First-principles data

InAlNSb(11-20) surface in P3m1, no. 156, 3.9 Å film / GGA-PBEsol / CBM depth below vacuum: 3.64 eV
LiH2OBr in Cmcm, no. 63 / GGA-PBEsol / cell length a: 8.024 Å / lattice parameter b: 7.865 Å / c: 7.786 Å; vs experiment: a = 8.062, b = 7.994, c = 7.946 Å (diffraction, on the paper's own axes)